Simulation summary

SevenNet-0 (machine-learned potential) gives dolomite-type BaB₂TiO₆ (+1% strain applied along the [0001] axis) a volume per atom of 13 Å³/atom. Measurements on unstrained BaB2TiO6 (R-3) find a volume of 11.92 Å³/atom (diffraction).
PBE+D3 predicts that CuSrSb [F4̄3m] (remark: without LO-TO splitting) has a maximum zone-center phonon frequency (no LO-TO splitting) of 157 cm-1.